| Crystal | Space group | System | experiment | Method | Remark | top zone-centre optical mode [cm⁻¹] |
|---|---|---|---|---|---|---|
| BiSeBr | P6$_3$mc, No. 186 | (0001) plane strained biaxially by +2.25%, remaining dimensions unchanged | BiSeBr (Pnma): highest zone-centre phonon = 180 cm⁻¹ (film, Raman) | r2SCAN+D3(BJ) | without LO-TO splitting | 181 |